DFT results

We ran revPBE+D3 on CuCd(SeO3)2 (P2_1/c) (remark: in its own antiferromagnetic order) and found that its magnetization M is 0.00 Bohr magnetons per atom.

When CuInSe2 (I-42d) is measured, the volume is 24.26 Å³/atom (diffraction). When alpha-CuInSe2 is calculated with vdW-DF3-opt2, the atomic volume is 24.8 A^3/atom.

We ran PBEsol with its own U and V on Magnéli phase Ti4O7 (at the r2SCAN+U geometry) and found that its Ti spin magnetic moment ms is 0.70 Bohr magnetons.

Experiment gives YPO4 (I41/amd) a = 6.88, c = 5.98 Å (xenotime, zircon type). We ran BEEF-vdW on xenotime YPO4 (I4_1/amd) and found that its unit-cell parameter a is 6.985 Å and its c-axis length is 6.071 Å.